{"formula": "WTiCSi", "sg": "R3m", "xc": "PW91", "calculated band gap [eV]": 0.0}
{"formula": "wurtzite-stannite MgCu2SiSe4", "case": "ε = -4.5% along [100], all other strain components zero", "xc": "DFT-PBEsol", "calculated band gap [eV]": 1.0}
{"formula": "orthorhombic HfTiGe2 (hafnium titanium germanide)", "sg": "Pmma", "case": "biaxial ε_∥ = +2%, (001) plane", "xc": "DFT-PBE", "calculated band gap [eV]": 0.0}
{"formula": "Au3Ag3Sn2", "sg": "P-6m2", "case": "on the lattice of Au3Cu3Sn2", "xc": "AM05", "calculated band gap [eV]": 0.0}
{"formula": "tetragonal Ba2TiMoO6 (barium titanium molybdenum oxide)", "sg": "I4/mmm", "case": "with the lattice vectors of Sr2TiMoO6", "xc": "DFT-HSE06", "calculated band gap [eV]": 0.0}
{"formula": "orthorhombic TaTi2PdSi4 (tantalum titanium palladium silicide)", "sg": "Pmmm", "xc": "DFT (LDA)", "calculated band gap [eV]": 0.0}
{"formula": "Al2GeSiO7", "sg": "Cm", "xc": "DFT-PBEsol", "calculated band gap [eV]": 3.5}
{"formula": "CoS2", "sg": "Pa-3", "measured": "band gap 0 eV (a metal, no gap)", "xc": "DFT-PBE", "calculated band gap [eV]": 0.0}
{"formula": "trigonal Hf4Sn2CN", "sg": "P-3m1", "case": "with the lattice vectors of Ti4Sn2CN", "xc": "SCAN", "calculated band gap [eV]": 0.0}
{"formula": "tetragonal HfTiN2 (hafnium titanium nitride)", "sg": "P4/mmm", "case": "at a pressure of 6 GPa", "xc": "DFT-PBE", "calculated band gap [eV]": 0.0}
{"formula": "rhombohedral GaS (gallium sulfide)", "sg": "R3m", "case": "with the lattice vectors of GaSe", "measured": "GaS (3-layer polytype, R3m): band gap 2.53 eV (nanostructure, optical)", "xc": "HSE06@PBE", "calculated band gap [eV]": 1.6}
{"formula": "cubic NaCl (sodium chloride)", "sg": "Fm-3m", "case": "with the lattice vectors of NaBr", "measured": "unstrained NaCl (NaCl type, Fm-3m): band gap 8.5 eV", "xc": "GLLB-SC", "calculated band gap [eV]": 9.1}
{"formula": "hexagonal MgSc2C2 (magnesium scandium carbide)", "sg": "P-6m2", "case": "biaxial ε_∥ = +1%, (0001) plane", "xc": "DFT-HSE06", "calculated band gap [eV]": 0.7}
{"formula": "defect chalcopyrite HgGa2S4", "sg": "I-4", "measured": "band gap 2.79 eV", "xc": "PBEsol+U", "calculated band gap [eV]": 1.6}
{"formula": "tetragonal Ti2Ru4IrAl3 intermetallic", "sg": "P4mm", "xc": "RPBE", "calculated band gap [eV]": 0.0}
{"formula": "LiNbO3-type MgSnO3", "case": "at a pressure of 5 GPa", "measured": "MgSnO3 (phase not stated): optical gap 3.38 eV (film, direct allowed, spray-deposited from 1:1 Mg:Sn solution, annealed at 500 C, Tauc plot)", "xc": "DFT-HSE06", "calculated band gap [eV]": 4.4}